Computed values

Calculations on NaNiTe2 (C2/c) with GGA-PBEsol yield a formation energy from the elements of -0.3 eV atom⁻¹.
Calculations on pyrophanite (MnTiO3) (R-3) with GGA-PBE yield a cell volume per atom of 11 Å3/atom. When it is measured, the volume is 10.89 Å³/atom (diffraction).
Calculations on Sc3SnGe (Pm-3m) with PBEsol+SOC yield an electronic density of states near the Fermi level (within about 0.2 eV) of 0.571 states/eV per atom.
Calculations on LuOs2Si2 (I4/mmm) (at the lattice parameters of LaOs2Si2) with GGA-PBE yield a product of resistivity and electron mean free path along the c direction of 10.05 10⁻¹⁶ Ω m².